Li2TaNbO6 (lithium tantalum niobium oxide) [R-3] | HSE06@PBE | calculated energy band gap 4.8 eV
Ba2LaTaO6 [C2/m], +1% biaxial strain in the (001) plane | PBEsol0 | calculated energy band gap 5.7 eV
KMgSb (potassium magnesium antimonide) [P4/nmm], biaxially strained by -4.5% in the (001) plane, cell otherwise fixed | HSE06@PBE | calculated energy band gap 2.1 eV
KBiZr2Se6 (potassium bismuth zirconium selenide) [P4/mmm] | r2SCAN | calculated energy band gap 0.0 eV
InGa2AlO6 [Cm], -1.5% biaxial strain in the (010) plane | PBEsol | calculated energy band gap 2.1 eV
ordered Ta0.25Nb0.75N [Cmmm] | LDA (VWN) | calculated energy band gap 0.0 eV
iodic anhydride [P21/c], under biaxial strain of -3% in the (010) plane | PBEsol | calculated energy band gap 2.6 eV
KLiNb2O6 [R3], on the lattice of LiAgNb2O6 | PBE | calculated energy band gap 3.7 eV
SrCd2As2 [P-3m1] | PBE (remark: doubtful: the gap is so narrow that the bands may be crossed or inverted) | calculated energy band gap 0.1 eV
YSc2Al2N5 (yttrium scandium aluminum nitride) [R3m] | PBEsol | calculated energy band gap 0.3 eV
S2 Se3 Te1 Zn6 [P2] | GLLB-SC | calculated energy band gap 1.0 eV
HfMoN2 (hafnium molybdenum nitride) [P-3m1], +0.75% strain applied along the [1-100] axis | PBEsol | calculated energy band gap 0.0 eV
InAl2GaSe6, sheet | PBE | calculated energy band gap 0.5 eV
Mo3TlTe3 (molybdenum thallium telluride) [P63/m], -2.4% strain applied along the [0001] axis | TPSS | calculated energy band gap 0.0 eV
Mo3 S7 Te1 W1 [P3m1], under biaxial strain of -1% in the (0001) plane | HSE06@PBE | calculated energy band gap 0.9 eV
Bi2RuFeO6 (bismuth ruthenium iron oxide) [R3], -1.5% strain applied along the [0001] axis | LDA | calculated energy band gap 0.0 eV
Ga2PAs [P3m1] | PBEsol0 | calculated energy band gap 2.5 eV; vs observed: Ga2PAs (alloy, F-43m): band gap 2.0 eV (300 K)
AlGa2N3 [P3m1] | HSE03 | calculated energy band gap 3.6 eV; vs observed: AlGa2N3 (alloy, P63mc): band gap 4.09 eV (film, photoluminescence peak)
rutile hafnium(IV) oxide, biaxially strained by +3.6% in the (001) plane, cell otherwise fixed | HSE06@PBE | calculated energy band gap 5.6 eV; vs observed: HfO2 (phase not stated): band gap 6.0 eV (gate dielectric)
In6AlPAs6 [Cm], +2% biaxial strain in the (010) plane | PBE+D3(BJ) | calculated energy band gap 0.0 eV
ordered Ga0.5Al0.5N [Pmn21] | LDA | calculated energy band gap 3.0 eV
pyrite ruthenium(IV) sulfide [Pa-3], P = 6 GPa | PBEsol+SOC | calculated energy band gap 0.6 eV; vs observed: RuS2 (laurite, Pa-3) at ambient pressure: band gap 1.4 eV (approximate value)
LuGaO3 [P63/mmc], -0.8% biaxial strain in the (11-20) plane | HSE06@PBE | calculated energy band gap 4.2 eV
Ga2 Ge2 Te5 [P-3m1], under biaxial strain of -1% in the (0001) plane | rev-vdW-DF2 | calculated energy band gap 0.0 eV